Simulation summary

compound, space group, system, functional, remark, result, measured
Mg6Li, No. 148, -, isotropic Eliashberg theory in r2SCAN, -, isotropic Eliashberg T_c 0.0 K, -
GdVO4, I41/amd, -, Boltzmann equation in r2SCAN, without scattering by spins, "ratio of largest to smallest principal lattice thermal conductivity at 300 K from the phonon Boltzmann equation at the r²SCAN level 1.24; lowest principal lattice thermal conductivity at 300 K from the phonon Boltzmann equation with r2SCAN force constants 7.51 W m-1 K-1; Tr(κ_L)/3 (r2SCAN, T = 300 K) 8.1 W m-1 K-1", "thermal conductivity 12.3 W/(m K) (along c, 300 K, steady-state longitudinal heat flow)"
Te3Se, No. 12, -, HSE06, -, volume 29 Å^3/atom, -
Sc3P2S, No. 71, (010) face, r2SCAN, -, surface energy 0.8 J/m^2, -
Mn3CuBr8, No. 12, -, HSE06, -, calculated smallest direct gap 0.93 eV, -
LiBr·H2O, No. 63, -, r2SCAN, -, net spin moment 0.0 Bohr magnetons per atom, -
V2ThSrO8, No. 119, -, HSE06, -, net spin moment 0.0 Bohr magnetons per atom, -
alpha-quartz beryllium fluoride, No. 152, -, "r2SCAN+U, from the elastic constants", -, compressional wave speed in the polycrystal 4.92 km s⁻¹; v_t (polycrystal) 3.25 km s⁻¹; θ_D from the elastic constants C_ij 471 K, BeF2 (amorphous): Debye temperature 390 K (low-temperature limit)